Calculated properties

CeS [Fm-3m] | r²SCAN+rVV10 | bulk modulus B_0 78 GPa [experimental value: bulk modulus 82 GPa]
rock-salt BaO [Fm-3m] | BEEF-vdW | bulk modulus B_0 66 GPa [experimental value: bulk modulus 74.06 GPa (298 K, isothermal)]
rhombohedral Sb [R-3m] | rVV10, Reuss's bound, as under hydrostatic pressure | bulk modulus B_0 32 GPa [experimental value: bulk modulus 38.3 GPa (298 K)]
braunite (Mn7SiO12) | r²SCAN+D4 | bulk modulus B_0 190 GPa
cubic Cr [Im-3m] | OFR2 | bulk modulus B_0 156 GPa [experimental value: bulk modulus 160 GPa (298 K)]
half-Heusler BiPdLa | revPBE+D3 | bulk modulus B_0 80 GPa
B2 AlCo [Pm-3m] | optB86b-vdW | bulk modulus B_0 187 GPa [experimental value: bulk modulus 162 GPa (CsCl type)]
pyrochlore Ti2Yb2O7 | r²SCAN0 | bulk modulus B_0 224 GPa [experimental value: bulk modulus 219 GPa (high-pressure X-ray diffraction)]
Cs2CuCl4 [Pnma] | revPBE+D3 | bulk modulus B_0 11 GPa [experimental value: bulk modulus 15 GPa]
orthorhombic CuSe3Br [Pmna] | revTPSS | bulk modulus B_0 16 GPa
orthorhombic Bi2S3 | OFR2, Reuss's bound, as under hydrostatic pressure | bulk modulus B_0 30 GPa [experimental value: bulk modulus 38.9 GPa (powder, pressure-volume equation of state)]
chalcopyrite SnZnP2 | DFT-PBEsol | bulk modulus B_0 73 GPa [experimental value: bulk modulus 69.4 GPa (chalcopyrite, 298 K)]
C [Fd-3m] | HSEsol | bulk modulus B_0 480 GPa [experimental value: bulk modulus 443 GPa (diamond, 298 K)]
cattierite (CoS2) | revPBE+D3 | bulk modulus B_0 129 GPa [experimental value: bulk modulus 94 GPa (X-ray diffraction in a diamond anvil cell)]
C49 ZrSi2 | PBE0 | bulk modulus B_0 139 GPa
CdSb-type ZnSb | B3LYP | bulk modulus B_0 43 GPa [experimental value: bulk modulus 54.75 GPa (single crystal, 300 K, Hill average of ultrasonic elastic constants)]